DFT results

rhombohedral Zn7S5SeTe (R3m), +1.5% [0001] uniaxial strain by PET-MAD-S 1.6 (machine-learned potential) => average volume per atom 21.4 Å³ per atom
tetragonal FeIn3 (P4_2/mnm) by r²SCAN+rVV10 (remark: doubtful: a missing or small moment may come from starting with too little spin, or none) => average volume per atom 20.5 Å³ per atom
Ba2LaIrO6 (C2/m), +1% biaxial strain in the (001) plane by DFT-PBEsol => average volume per atom 15.6 Å³ per atom
CrB-type VB (Cmcm), -1.5% [010] uniaxial strain by mBEEF => average volume per atom 8.8 Å³ per atom [measured: unstrained VB (Cmcm): volume 9.43 Å³/atom (diffraction)]